Q: What does HSE06 hybrid DFT give for Li2TaNbO6 (R3)?
A: The enthalpy of formation is -2.73 eV per atom.

Task: estimate the HSE06 hybrid DFT result for AgGaO2 (Pna21).
Answer: absorption edge at α = 10 μm⁻¹ 4.378 eV, optical reflectivity at a wavelength of 589 nm 12.05 %, refractive index n (λ = 589 nm) 2.058, k (589 nm) 0.092, refractive index n (λ = 193 nm) 1.972 and k (193 nm) 0.445

Q: What does r2SCAN meta-GGA give for Ca2Ir4ZnGa3 (P-4m2, tetragonal)?
A: The volume per atom is 18.0 A^3/atom.

Q: What does PBEsol0 give for RuAgF6 (R-3, rhombohedral) (+2.4% uniaxial strain along [0001], other dimensions held)?
A: The maximum local spin moment is 2.256 μ_B.

Task: estimate the rVV10 result for Np2Rh2Sn (P4/mbm, tetragonal).
Answer: electronic density of states near the Fermi level (within about 0.2 eV) 1.792 states/eV per atom, degree of spin polarisation around EF 67.61 % and maximum local spin moment 3.224 μ_B

Q: What does MGGAC give for CsAuHgS2 (Cmme)?
A: The electron band mass is 0.58 mₑ.

Task: estimate the LDA (VWN) result for UFe2Si2 (I4/mmm).
Answer: electronic density of states near the Fermi level (within about 0.2 eV) 0.922 states/eV per atom and maximum local spin moment 0.000 μ_B

Q: What does HSE06+D3 give for nitrogen (C2/m, monoclinic) (at 2 GPa)?
A: The computed Eg is 9.02 eV.
In the lab, N2 (Pa-3) shows an optical gap of 8.5 eV (film, 6 K, VUV absorption).

Q: What does GLLB-SC give for sodium selenate (Cmcm, orthorhombic) (-1.5% uniaxial strain along [010])?
A: The computed Eg is 6.89 eV.

Q: What does PET-OMat-S (machine-learned potential) give for HgMg2S3 (P3m1, trigonal)?
A: The elastic stiffness c44 is 16.13 GPa, the ν_VRH is 0.347, the polycrystalline P-wave velocity is 4.421 km/s, the transverse elastic wave velocity in the polycrystal is 2.142 km/s and the Debye temperature derived from elastic moduli is 247.2 K.

Q: What does PBEsol+U give for stannite-type Cu2ZnSiTe4 (+2.4% biaxial strain in the (001) plane)?
A: The computed Eg is 0.36 eV.
In the lab, unstrained Cu2ZnSiTe4 (tetragonal, I-42m) shows a band gap of 1.47 eV.

Task: estimate the r2SCAN meta-GGA result for MgIn2S3 (P-3m1, trigonal) (on the lattice of MgY2S3).
Answer: compression modulus 80 GPa

Q: What does GGA-PBEsol give for AuAg2Te2 (C2/m, monoclinic)?
A: The average distance from the Te site to its 4 nearest neighbors is 2.802 angstrom.

Q: What does GGA-PBEsol give for Mn3Se4 (Fd-3m) (remark: not the ground state)?
A: The degree of spin polarisation around EF is -53.88 %, the arithmetic mean of the Voigt and Reuss shear moduli is 22.33 GPa, the VRH Young's modulus is 59.79 GPa, the elastic stiffness c11 is 91.12 GPa, the elastic stiffness c12 is 47.11 GPa and the elastic stiffness c44 is 22.55 GPa.

Task: estimate the DFT-LDA result for TiAl2 (I41/amd, tetragonal).
Answer: electronic density of states near the Fermi level (within about 0.4 eV) 0.462 states/eV per atom

Q: What does SevenNet-0 (machine-learned potential) give for La2Lu2Ge2O (I4/mmm)?
A: The volume per atom is 23.7 A^3/atom.

Q: What does GGA-PBEsol give for NaScAg2Cl6 (R3, rhombohedral) (at 6 GPa)?
A: The compression modulus is 62 GPa.

Task: estimate the BEEF-vdW result for Ga6TeSe2S3 (P3m1, trigonal) (+0.5% uniaxial strain along [1-100]) (remark: doubtful: the cells may differ in a second way, such as a distortion that only some of them made, so their differences needn't come from the stated change).
Answer: elastic strain energy -0.070 meV atom⁻¹

Task: estimate the GW (G₀W₀@r2SCAN) result for Au2HPSe4 (P1, triclinic).
Answer: computed minimum direct energy gap 2.519 eV

Q: What does GGA-PBEsol give for Sc4InAl2N7 (R-3m, rhombohedral) (at 4.5 GPa)?
A: The computed minimum direct energy gap is 1.470 eV.

Q: What does HSE06 hybrid DFT give for Ru2NiSn3 (Cmmm, orthorhombic) (remark: without LO-TO splitting)?
A: The highest optical phonon frequency at Γ is 261 cm⁻¹.

Q: What does HSE06+D3 give for In4Ga2Se5S (P3m1, trigonal) (-1.2% uniaxial strain along [1-100]) (remark: doubtful: the cell may not be fully relaxed)?
A: The hole conductivity effective mass (directional harmonic mean) is 0.333 mₑ, the elastic strain energy is 1.248 meV atom⁻¹ and the uniaxial normal stress (compression negative) is -1.059 GPa.

Q: What does LDA+SOC give for MnCoAl2 (P4/mmm, tetragonal)?
A: The net spin moment is 0.36 μB per atom.

Task: estimate the B1WC result for AuAgS4 (P2/c, monoclinic) (+3% biaxial strain in the (001) plane, other dimensions held).
Answer: computed minimum direct energy gap 1.822 eV

Task: estimate the WC result for TaAsTe (P4/nmm, tetragonal).
Answer: electronic density of states near the Fermi level (within about 0.2 eV) 0.630 states/eV per atom

Q: What does rVV10 give for C2H6Cd (P21/c) (at 2 GPa)?
A: The electron band mass is 0.70 mₑ.

Task: estimate the r2SCAN meta-GGA result for TiPtAg2 (P21/m).
Answer: enthalpy of formation -0.35 eV per atom

Task: estimate the r2SCAN meta-GGA result for Ag3In4 (C2/m, monoclinic).
Answer: enthalpy of formation -0.01 eV per atom

Q: What does r2SCAN meta-GGA give for AgZnTe2 (I-42d, tetragonal) (-1.5% uniaxial strain along [110])?
A: The electronic density of states near the Fermi level (within about 0.2 eV) is 0.652 states/eV per atom, the elastic strain energy is 0.547 meV atom⁻¹ and the uniaxial normal stress (compression negative) is -0.345 GPa.

Task: estimate the r2SCAN meta-GGA result for Mg4RhPd2Ag (R-3m) (+3% biaxial strain in the (11-20) plane, other dimensions held).
Answer: mean nearest-neighbour distance 2.736 angstrom, shortest Ag nearest-neighbour distance 2.815 angstrom and maximum first-shell bond length around silver 3.260 angstrom

Task: estimate the r2SCAN meta-GGA result for SrAg3Al2 (P6/mmm, hexagonal) (+1.5% uniaxial strain along [0001]).
Answer: electronic density of states near the Fermi level (within about 0.2 eV) 0.439 states/eV per atom, elastic strain energy 1.333 meV atom⁻¹ and uniaxial normal stress (compression negative) 1.354 GPa

Q: What does GGA-PBEsol give for hexagonal close-packed magnesium?
A: The volume per atom is 22.4 A^3/atom.
When it is measured, the volume is 23.24 Å³/atom (diffraction).